DFT results

| compound | space group | system | experiment | method | remark | result |
|---|---|---|---|---|---|---|
| Cd4MnSe4Te | No. 82 | neutral vacant Se site, 30-atom cell | - | HSE06 hybrid DFT | - | computed largest E_g near the Fermi energy 1.976 eV; computed gap between the highest occupied and lowest unoccupied levels 1.976 eV; M_tot per cell 15 μB; highest spin moment of any atom 4.590 μB |
| Mg4STe3 | Pmn21 | Br substituting for S, 1 in 4 | - | TM | - | computed largest E_g near the Fermi energy 2.565 eV; computed gap between the highest occupied and lowest unoccupied levels 0.000 eV |
| NaBiZr2O6 | C2/m | neutral Zr vacancy, 30-atom cell | - | HSE06 hybrid DFT | - | computed largest E_g near the Fermi energy 2.574 eV; computed gap between the highest occupied and lowest unoccupied levels 2.574 eV |
| Al2AsGaP2 | No. 8 | neutral Cu in an interstitial position, 36-atom cell | - | HSE06 hybrid DFT | - | computed largest E_g near the Fermi energy 1.974 eV; computed gap between the highest occupied and lowest unoccupied levels 0.000 eV |
| beta-gallium(II) selenide | No. 194 | substitutional Bi on the Se site, 1 in 16 | undoped GaSe (P63/mmc): band gap 2.0 eV | HSE06+D3(BJ) | doubtful | computed largest E_g near the Fermi energy 1.530 eV; M_tot per cell 0.000 μB; highest spin moment of any atom 0.000 μB |
| MgCd2HgTe4 | I-42m | Ga substituting for Hg, 1 in 4 | - | HSE06 hybrid DFT | doubtful | computed largest E_g near the Fermi energy 1.113 eV; M_tot per cell 0.500 μB; highest spin moment of any atom 0.135 μB |
| Ca5MgS6 | C2/m | In substituting for Ca (site 1 of 3), 5% In | - | HSE06 hybrid DFT | - | computed largest E_g near the Fermi energy 1.895 eV; computed gap between the highest occupied and lowest unoccupied levels 0.858 eV; M_tot per cell 1 μB; highest spin moment of any atom 0.376 μB |
| hafnium vanadium bromide HfVBr6 | No. 162 | substitutional S on the Br site, 1 in 18 | - | HSE06+D3(BJ) | doubtful | computed largest E_g near the Fermi energy 2.041 eV |
| Sb2Se2Te | No. 166 | substitutional Li on the Sb site, 1 in 26 | - | r2SCAN+rVV10 | - | computed largest E_g near the Fermi energy 0.612 eV; computed gap between the highest occupied and lowest unoccupied levels 0.000 eV |
| AlFNaO4P | No. 15 | neutral Al antisite on the P site, 48-atom cell | - | DSH | doubtful | computed largest E_g near the Fermi energy 5.390 eV |
| Cs2LaLuS4 | P-3m1 | - | - | HSE06 hybrid DFT | - | computed largest E_g near the Fermi energy 3.173 eV; computed gap between the highest occupied and lowest unoccupied levels 3.173 eV |
| indium aluminum phosphide In2Al3P5 | No. 5 | - | - | DD-r2SCANH | - | computed largest E_g near the Fermi energy 2.580 eV; computed gap between the highest occupied and lowest unoccupied levels 2.580 eV |
| cubic trizirconium tetranitride | - | - | band gap 1.6 eV (cubic (c-Zr3N4)) | HSE06 hybrid DFT | - | computed largest E_g near the Fermi energy 1.584 eV; computed gap between the highest occupied and lowest unoccupied levels 1.584 eV |
| AuCoS2 | P2/c | Ag substituting for Au, 1 in 8 | - | r2SCAN+SOC | - | computed largest E_g near the Fermi energy 0.232 eV; computed gap between the highest occupied and lowest unoccupied levels 0.232 eV |
| CaHfO5Si | No. 15 | - | - | DD-r2SCANH | - | computed largest E_g near the Fermi energy 8.334 eV; computed gap between the highest occupied and lowest unoccupied levels 8.334 eV |
| barium lanthanum tantalum oxide Ba2LaTaO6 | No. 148 | - | - | HISS | - | computed largest E_g near the Fermi energy 5.799 eV; computed gap between the highest occupied and lowest unoccupied levels 5.799 eV |
| 1T-tin(IV) selenide | - | - | band gap 1.02 eV | HSE06 hybrid DFT | - | computed largest E_g near the Fermi energy 1.336 eV; computed gap between the highest occupied and lowest unoccupied levels 1.336 eV |
| delafossite ScCuO2 | R-3m | B substituting for Cu, 1 in 13 | undoped ScCuO2 (3-layer polytype, R-3m): optical gap 3.88 eV (powder, UV-vis absorption spectra) | r2SCAN meta-GGA | - | computed largest E_g near the Fermi energy 2.494 eV; computed gap between the highest occupied and lowest unoccupied levels 0.000 eV |
| titanium trisulphide (TiS3) | No. 11 | - | band gap 1.3 eV | HSE06+D3(BJ) | - | computed largest E_g near the Fermi energy 1.100 eV; computed gap between the highest occupied and lowest unoccupied levels 1.100 eV |
| Tl3TaS3Se | R3m | - | - | HSE06 hybrid DFT | - | computed largest E_g near the Fermi energy 2.953 eV; computed gap between the highest occupied and lowest unoccupied levels 2.953 eV |
| rubidium potassium silver antimonide Rb3K2AgSb2 | No. 166 | - | - | TASK | - | computed largest E_g near the Fermi energy 2.667 eV; computed gap between the highest occupied and lowest unoccupied levels 2.667 eV |
| HfV2WO10 | P4 | neutral V vacancy, 28-atom cell | - | mBEEF | - | computed largest E_g near the Fermi energy 2.079 eV; computed gap between the highest occupied and lowest unoccupied levels 0.000 eV |
| PbSeSnTe | No. 10 | neutral Pb antisite on the Sn site, 32-atom cell | - | HISS | doubtful: the cells may differ in a second way, such as a distortion that only some of them made, so their differences needn't come from the stated change | computed largest E_g near the Fermi energy 0.394 eV; computed gap between the highest occupied and lowest unoccupied levels 0.394 eV |
| monoclinic arsenic(III) telluride | - | - | band gap 1.0 eV (298 K) | TASK | - | computed largest E_g near the Fermi energy 0.726 eV; computed gap between the highest occupied and lowest unoccupied levels 0.726 eV |
| hafnium trisulphide (HfS3) | No. 11 | substitutional Mg on the Hf site, 25% Mg | undoped HfS3 (ZrSe3 type, P21/m): optical gap 1.95 eV (diffuse reflectance spectroscopy) | mTASK | doubtful: the cells may be in different spin or electronic states, so their differences needn't come from the stated change | computed largest E_g near the Fermi energy 2.199 eV; computed gap between the highest occupied and lowest unoccupied levels 2.199 eV |
| scandium zinc gallium oxide ScZnGaO4 | No. 74 | - | - | OFR2 | - | computed largest E_g near the Fermi energy 2.727 eV; computed gap between the highest occupied and lowest unoccupied levels 2.727 eV |
| scandium indium aluminum nitride ScInAl2N4 | No. 166 | - | - | HISS | - | computed largest E_g near the Fermi energy 3.183 eV; computed gap between the highest occupied and lowest unoccupied levels 3.183 eV |
| K2WO3S | C2/m | neutral W vacancy, 28-atom cell | - | DD-r2SCANH | - | computed largest E_g near the Fermi energy 5.712 eV; computed gap between the highest occupied and lowest unoccupied levels 5.712 eV |
| BrCl2NbO | No. 5 | - | - | HSE06+D3(BJ) | - | computed largest E_g near the Fermi energy 3.248 eV; computed gap between the highest occupied and lowest unoccupied levels 3.248 eV |
| Cl5FRb2Re | No. 107 | substitutional S on the Cl site (site 1 of 2), 1 in 20 | - | r2SCAN meta-GGA | - | computed largest E_g near the Fermi energy 0.720 eV; computed gap between the highest occupied and lowest unoccupied levels 0.720 eV |
| ZrTiSn2Se8 | P3m1 | Pb substituting for Sn (site 2 of 2), 1 in 6 | - | r2SCAN0+SOC | - | computed largest E_g near the Fermi energy 1.289 eV; computed gap between the highest occupied and lowest unoccupied levels 1.289 eV |
| scandium copper zirconium selenide ScCuZrSe4 | No. 74 | substitutional Cd on the Sc site, 1 in 4 | - | HSE06 hybrid DFT | - | computed largest E_g near the Fermi energy 0.599 eV; computed gap between the highest occupied and lowest unoccupied levels 0.000 eV |